First-principles data

According to GGA-PBEsol, W2HfC2 (Immm, no. 71) has a lowest zone-center optical phonon frequency (negative if imaginary) of 135.8 1/cm. According to GGA-PBEsol, ZnCd5SSe5 (R3, no. 146) ((0001) biaxial strain, ε = -1%) has a calculated min. direct gap of 0.700 eV. In the lab, AgGa0.5In0.5Se2 (alloy, I-42d) shows a band gap of 1.4 eV (optical transmission edge). According to WC, Ag2InGaSe4 (I-42m) has a calculated energy band gap of 0.00 eV. According to PET-OMAD-S (machine-learned potential), Zn3AuIr2 (Cmmm, no. 65) (remark: without LO-TO splitting) has a highest Γ-point phonon frequency of 220 1/cm. At the PET-OMat-S (machine-learned potential) level, InAlB2P4 (Pm) shows a bulk modulus B of 91 GPa. According to GGA-PBEsol, SbB3P2As2 (P3m1, no. 156) (using the AlB3P2As2 cell parameters) (remark: without LO-TO splitting) has a highest Γ-point phonon frequency of 802 1/cm. At the r2SCAN meta-GGA level, MgSrOTe (P63mc, no. 186) shows an average volume per atom of 24.8 Å3/atom. As measured, PbI2 (layered hexagonal, P-3m1) has a highest zone-centre phonon of 94.1 cm⁻¹ (film, 300 K, Raman). According to GGA-PBEsol, PbI2 (lead diiodide) (Pnma, no. 62) (remark: without LO-TO splitting) has a highest Γ-point phonon frequency of 115 1/cm. According to GGA-PBEsol, GaAlLa2 (Pm, no. 6) has a density of states N(E) averaged over approximately E_F ± 0.4 eV of 1.139 states/eV per atom, a highest Γ-point phonon frequency of the simulation cell of 286.9 1/cm and a formation energy referenced to the Cmcm phases of LaGa and LaAl of -6.466 meV atom⁻¹. At the PET-OMAD-S (machine-learned potential) level, WTa3 (P4/mmm, no. 123) shows an average volume per atom of 17.0 Å3/atom. According to HSE06 hybrid DFT, ZnVCaF6 (P312, no. 149) ((0001) biaxial strain, ε = +1.2%) has a lowest zone-center optical phonon frequency (negative if imaginary) of 122.4 1/cm. According to PET-OMat-S (machine-learned potential), Be3Mg2STe4 (R3m, no. 160) has a bulk modulus B of 45 GPa. At the r2SCAN+rVV10 level, CuZrSi2 (P4/nmm, no. 129) shows an average volume per atom of 15.4 Å3/atom. According to DD-RSH-CAM, Si2ZrTiO8 (Cmm2, no. 35) has a calculated min. direct gap of 5.126 eV. At the GFN1-xTB (tight binding) level, AlB4N5 (Imm2, no. 44) (remark: doubtful) shows a hole effective mass m_h* harmonically averaged over directions of 1.811 mₑ. At the SevenNet-0 (machine-learned potential) level, GaInCu2Se2S2 (Fmm2, no. 42) (under uniaxial strain of -1.5% in the [010] direction) shows an energy difference ΔE with respect to the unstrained lattice of 1.033 meV atom⁻¹ and a uniaxial tensile stress (negative in compression) of -1.002 GPa.